We ran MACE-MPA-0 (machine-learned potential) on RbCoO6Cl (P312) and found that its Voigt–Reuss–Hill shear modulus is 24.97 GPa, its isotropic Young's modulus in the Voigt–Reuss–Hill (VRH) scheme is 65.65 GPa, its elastic tensor component C11 is 168.9 GPa, its elastic tensor component C12 is 84.81 GPa, its elastic tensor component C13 is 15.58 GPa and its elastic tensor component C33 is 61.00 GPa.
When CsNa2TaSe3O (Cm) (P = 1 GPa) is calculated with HSE06, the d_max from O to its first coordination shell is 1.783 Å and the relative volume change is -5.961 %.
When PtPd15 (P-6m2) (lattice fixed to that of PtAu15) is calculated with PBEsol+SOC, the density of states N(E) averaged over approximately E_F ± 0.4 eV is 2.136 states/eV per atom.
When copper(II) metavanadate (CuV2O6) (Amm2) is calculated with HSE06, the largest atomic spin magnetic moment is 0.761 Bohr magnetons. Experiment gives CuV2O6 (P-1) an ordered moment of 0.72 μB (for Cu, assuming one of two possible magnetic structures, extrapolated to 0 K, by neutron diffraction, on a powder).
We ran LAK on HfZrSnSe6 (P3m1) and found that its density of states N(E) averaged over approximately E_F ± 0.2 eV is 0.325 states/eV per atom.
We ran PET-OMAD-S (machine-learned potential) on Nb3Mo3PbGe (R3) and found that its heat of formation is 0.0 eV per atom.
We ran GW (G₀W₀@HSE06) on In2Ga3AlAs6 (C222) (under biaxial strain of +3% in the (001) plane, other dimensions fixed) and found that its calculated smallest valence-to-conduction band gap at the same k-point is 0.790 eV.
When Sn4TeS7 (P3m1) (+3% biaxial strain in the (0001) plane) is calculated with evGW0@r²SCAN, the calculated smallest valence-to-conduction band gap at the same k-point is 1.860 eV.
When Ti6PdSe2 (P-62m) is calculated with LDA, the density of states N(E) averaged over approximately E_F ± 0.2 eV is 0.633 states/eV per atom.
When Au2CdSiSe4 (I-42m) is calculated with rSCAN, the heat of formation is -0.3 eV per atom.
We ran r²SCAN on KTcCl6 (R-3m) (+2.25% shear deformation between [1-100] and [11-20]) and found that its average nearest-neighbor distance is 2.441 Å, its shortest Cl–X distance (X in the first shell) is 2.305 Å and its d_max from Cl to its first coordination shell is 2.305 Å.
We ran HSE06+D3 on Sb2Se2Te (R-3m) (uniaxial strain ε = -1% along [11-20]) and found that its average Poisson strain is 0.329 %.
We ran r²SCAN on Zr6NiIn2 (P-62m) and found that its volume per atom is 22 Å³/atom.
We ran r²SCAN on Zr4Co5Ag3Sn4 (P-43m) and found that its density of states N(E) averaged over approximately E_F ± 0.4 eV is 0.418 states/eV per atom, its spin polarization P close to the Fermi level is -36.97 % and its largest atomic spin magnetic moment is 1.499 Bohr magnetons.
We ran PBEsol on NbMo2S4 (C2/m) and found that its density of states N(E) averaged over approximately E_F ± 0.2 eV is 0.436 states/eV per atom.
When CoPt2Ni5 (I4/mmm) (uniaxial strain ε = -1.5% along [001]) is calculated with PBEsol, the average Poisson strain is 0.576 %.